DFT results

We ran HSE06 on ErPdSb (F-43m) and found that its C$_{33}$ is 157 GPa, its C$_{44}$ is 56.0 GPa and its C$_{66}$ is 56.0 GPa.
Experimentally, InSb2S4Cl (C2/m) has a volume of 24.32 Å³/atom (293 K, diffraction). When InSb2S4Cl (C2/m) is calculated with SCAN, the mean atomic volume is 24.8 Å³ per atom.
Measurements on Y5Sn3 (P63/mcm) find a volume of 28.03 Å³/atom (diffraction). We ran B3LYP on hexagonal intermetallic Y$_{5}$Sn$_{3}$ (P6$_{3}$/mcm, #193) and found that its mean atomic volume is 29.3 Å³ per atom.
In the lab, CaMoO4 (I41/a) shows a volume of 12.99 Å³/atom (298 K, diffraction). When powellite (CaMoO$_{4}$) is calculated with B3LYP, the mean atomic volume is 13.5 Å³ per atom.
We ran r2SCAN+rVV10 on dolomite (CaMg(CO$_{3}$)$_{2}$) and found that its computed minimum direct band gap is 6.24 eV.
In the lab, CsH2PO4 (P21/m) shows a formation enthalpy of -374 kcal/mol, or -2.027 eV/atom (298 K). When CsH2PO4 (P21/m) is calculated with SCAN, the ΔE$_{f}$ is -1.99 eV atom⁻¹.
When PbCO3 (Pnma) is measured, the formation enthalpy is -167.2 kcal/mol (cerussite). When aragonite-type PbCO$_{3}$ is calculated with r2SCAN, corrected for spin-orbit coupling, the ΔE$_{f}$ is -1.42 eV atom⁻¹.
When skutterudite Ru4CeP12 is calculated with vdW-DF2, the mean atomic volume is 17.0 Å³ per atom.
Measurements on InBr3 (C2/m) find a volume of 30.33 Å³/atom (diffraction). When monoclinic indium bromide InBr$_{3}$ (C2/m, #12) is calculated with MS2, the mean atomic volume is 33.8 Å³ per atom.
Measurements on Co2SiO4 (Pnma) find a = 10.304, b = 6.004, c = 4.782 Å (diffraction, on the paper's own axes). When alpha-Co$_{2}$SiO$_{4}$ is calculated with r2SCAN+U, the a is 10.268 Å, the cell parameter along the b axis is 6.014 Å and the unit-cell edge length c is 4.798 Å.
In the lab, Tb4GaSbS9 (Aea2) shows a = 13.53, b = 13.85, c = 14.05 Å (293 K, diffraction, on the paper's own axes). When orthorhombic Tb$_{4}$GaSbS$_{9}$ (Aea2, #41) is calculated with HSE06+D3, the a is 13.336 Å, the cell parameter along the b axis is 13.623 Å and the unit-cell edge length c is 13.828 Å.
Measurements on CdTeO3 (Pnma) find a = 7.458, b = 14.522, c = 11.046 Å (293 K, diffraction, on the paper's own axes). We ran LDA on β-CdTeO$_{3}$ and found that its a is 7.232 Å, its cell parameter along the b axis is 14.268 Å and its unit-cell edge length c is 10.874 Å.
Experiment gives FePt (L1_0, P4/mmm) a Debye temperature of 340 K (correlated Debye model). When L10 FePt (P4/mmm, #123) is calculated with r2SCAN+rVV10, the longitudinal sound velocity is 4.82 km/s, the transverse elastic wave velocity is 2.49 km/s and the T$_{D}$ is 342 K.
When orthorhombic rubidium copper vanadium sulfide Rb$_{2}$CuVS$_{4}$ (Fddd, #70) (lattice parameters and atomic positions from r2SCAN+rVV10) is calculated with an optimally tuned hybrid with spin-orbit coupling, the computed electronic band gap is 2.87 eV.
Experimentally, LiCl (Fm-3m) has a static permittivity of 11.05 (NaCl type). We ran HSE06 on rocksalt LiCl and found that its static relative permittivity is 14.5.
In the lab, CuGaTe2 (I-42d) shows a = 6.013, c = 11.93 Å (chalcopyrite, 298 K). When chalcopyrite CuGaTe$_{2}$ is calculated with B3LYP, the a is 6.178 Å and the unit-cell edge length c is 12.257 Å.
In the lab, YAl2 (Fd-3m) shows a formation enthalpy of -160.4 kJ/mol (Calvet calorimetry). We ran HSE06+D3 on C15 YAl$_{2}$ and found that its ΔE$_{f}$ is -0.63 eV atom⁻¹.
In the lab, SnSe2 (P-3m1) shows a = 3.83 Å (CdI2-type layered, single crystal, HRTEM). When 1T-SnSe$_{2}$ is calculated with optB88-vdW, the a is 3.891 Å and the unit-cell edge length c is 6.136 Å.
When antifluorite Na$_{2}$Se (Fm-3m, #225) is calculated with r2SCAN0, the computed minimum direct band gap is 3.99 eV.
In experiments on Fe2P (P-62m), the bulk modulus is 165 GPa (powder). We ran vdW-DF2 on barringerite (Fe$_{2}$P) and found that its B$_{0}$ is 170 GPa.
We ran G0W0 from r2SCAN on monoclinic NaSmP$_{2}$S$_{6}$ (P2$_{1}$/c, #14) (with r2SCAN cell and atomic positions) (remark: 4f levels left out) and found that its computed electronic band gap is 4.47 eV.
Experiment gives MnS (F-43m) a volume of 21.95 Å³/atom (diffraction). When β-MnS is calculated with HSE06, the mean atomic volume is 22.1 Å³ per atom.
We ran vdW-DF-cx on spinel ZnCr$_{2}$Se$_{4}$ and found that its mean atomic volume is 20.5 Å³ per atom.
Experiment gives GdPt2 (Fd-3m) a saturation moment per atom of 2.26 μB. We ran HSE06 on GdPt2 (Fd-3m) (remark: in its own antiferromagnetic order) and found that its net magnetic moment μ is 0.00 μB per atom.
When hexagonal ytterbium silver germanide YbAgGe (P-62m, #189) is calculated with HSEsol, the ΔE$_{f}$ is -0.45 eV atom⁻¹.
When cubic perovskite KCoF$_{3}$ is calculated with revPBE+D3, the NAC-corrected ω$_{max}$ at Γ is 464 1/cm.
Measurements on HgIn2Te4 (I-4) find a = 6.186, c = 12.37 Å (defect chalcopyrite, 298 K, structure assignment uncertain). When defect chalcopyrite HgIn2Te4 (I-4) is calculated with LDA, the a is 6.152 Å and the unit-cell edge length c is 12.261 Å.
In the lab, Cs4PbBr6 (R-3c) shows a volume of 42.84 Å³/atom (diffraction). We ran vdW-DF3-opt2 on zero-dimensional perovskite Cs4PbBr6 (R-3c) and found that its mean atomic volume is 41.4 Å³ per atom.
We ran HSE06+D3 on monoclinic CuHg(SeO$_{3}$)$_{2}$ (P2$_{1}$/c, #14) and found that its ΔE$_{f}$ is -0.69 eV atom⁻¹.
We ran G0W0 from r2SCAN on β-SrCN$_{2}$ (R-3m, #166) (with r2SCAN cell and atomic positions) and found that its computed minimum direct band gap is 6.49 eV.
As measured, Sr2CaWO6 (P21/c) has a band gap of 3.51 eV (double perovskite, powder, optical gap quoted from earlier work). When monoclinic Sr$_{2}$CaWO$_{6}$ is calculated with r2SCAN0, the computed minimum direct band gap is 5.83 eV.
Measurements on Re2O7 (P212121) find a volume of 14.38 Å³/atom (diffraction). When orthorhombic rhenium oxide Re$_{2}$O$_{7}$ (P2$_{1}$2$_{1}$2$_{1}$, #19) is calculated with r²SCAN, the mean atomic volume is 14.7 Å³ per atom.